Simulation summary

Task: estimate the GW (G0W0@PBE) result for hexagonal titanium dioxide (TiO2) (space group #194).
Answer: theoretical smallest direct gap 5.728 eV
In the lab, TiO2 (anatase, I41/amd) shows a smallest direct gap of 3.98 eV (experiment quoted from earlier work).

Task: estimate the GW (G0W0@HSE06) result for C6H8O4 (space group P1) (at 4 GPa).
Answer: theoretical smallest direct gap 6.823 eV

Q: What does B3LYP give for K2LiAs (space group Cmcm)?
A: The theoretical smallest direct gap is 2.070 eV.

Task: estimate the DFT-HSE06 result for Pb2LiCuS2F2 (space group P-4m2) (-3.6% biaxial strain in the (001) plane, other dimensions held).
Answer: theoretical smallest direct gap 2.415 eV, harmonic mean of the directional hole effective masses 0.753 mₑ, energy difference ΔE with respect to the unstrained lattice 25.88 meV per atom and mean in-plane normal stress in the tension-positive convention -6.902 GPa

Q: What does HSE06+D3 give for orthorhombic C2H2N2O (space group #62) (under 4 GPa)?
A: The theoretical smallest direct gap is 5.229 eV.

Q: What does GW (G0W0@PBE) give for tetragonal ZnCd4Se5 (space group #82)?
A: The theoretical smallest direct gap is 1.502 eV.

Q: What does DFT-HSE06 give for rhombohedral tin disulfide (SnS2) (space group #166)?
A: The theoretical smallest direct gap is 2.512 eV.
As measured, SnS2 (CdI2 type (C6), P-3m1) has a smallest direct gap of 2.88 eV (direct transition, optical absorption).

Q: What does rev-vdW-DF2 give for rhombohedral LuAlH6 (space group #166)?
A: The theoretical smallest direct gap is 2.831 eV.

Q: What does DFT-HSE06 give for palmierite-type barium orthovanadate (-1% isotropic strain within the (0001) plane)?
A: The theoretical smallest direct gap is 5.651 eV, the energy difference ΔE with respect to the unstrained lattice is 1.449 meV per atom and the mean in-plane normal stress in the tension-positive convention is -1.254 GPa.
When unstrained Ba3V2O8 (R-3m) is measured, the optical gap is 3.57 eV (powder, diffuse reflectance edge).

Q: What does r²SCAN0 give for MgSiS3 (space group C2/c)?
A: The theoretical smallest direct gap is 4.072 eV.

Task: estimate the rev-vdW-DF2 result for HfSn2S3Se3 (space group R3).
Answer: theoretical smallest direct gap 0.712 eV

Task: estimate the HSEsol result for tetragonal Ba2YAgO4 (space group #123) (under 20 GPa).
Answer: theoretical smallest direct gap 2.479 eV

Q: What does DSH give for C4H8N2O3 (space group P21) (at 3 GPa)?
A: The theoretical smallest direct gap is 8.566 eV.

Q: What does DFT-HSE06 give for InAlSb2 (space group R3m) (-2% biaxial strain in the (0001) plane)?
A: The theoretical smallest direct gap is 1.026 eV.

Task: estimate the DFT (LDA) result for monoclinic Ag2SrCaMg2Si2N6 (space group #5).
Answer: theoretical smallest direct gap 1.555 eV

Q: What does DFT-HSE06 give for Pb5MgSe3Te3 (space group P3m1) (-4.5% biaxial strain in the (11-20) plane)?
A: The theoretical smallest direct gap is 0.736 eV, the energy difference ΔE with respect to the unstrained lattice is 34.35 meV per atom and the mean in-plane normal stress in the tension-positive convention is -4.424 GPa.